First-principles data

compound, space group, system, experimental value, functional, remark, result
matlockite-type BaFI, P4/nmm, "(100) surface, 9.2 Å film", -, GGA-PBE, -, ionization energy 5.05 eV
SnGe2, P-3m1, "B substituting for Ge (next to 4 Ge), 1 in 16", -, GGA-PBE, -, mean density of states in a window of roughly ±0.4 eV centred on E_F 0.141 states/eV per atom
O₄SiZr (100) surface, I-4m2, t_film = 7.4 Å, -, r²SCAN, doubtful: it includes the strain energy of another functional's geometry, surface energy σ 0.77 J m-2
cubic double perovskite Ba₂NbO₆Y (110) surface, -, t_film = 11.9 Å, -, WC, doubtful: it includes the strain energy of another functional's geometry, surface energy σ 1.36 J m-2
GePt₄Si₃, Pm, -, -, MACE-MPA-0 (machine-learned potential), -, enthalpy of formation -0.64 eV per atom
AlAs₃Ga₂ (010) surface, Imm2, t_film = 6.0 Å, -, MS2, -, electron affinity (EA) 5.01 eV
TiAl2, Cmmm, -, volume 16.09 Å³/atom (diffraction), DFT-LDA, -, mean atomic volume 15.1 A^3/atom
Ni₃Pd₂, C2/m, -, -, DFT-LDA, -, mean atomic volume 11.8 A^3/atom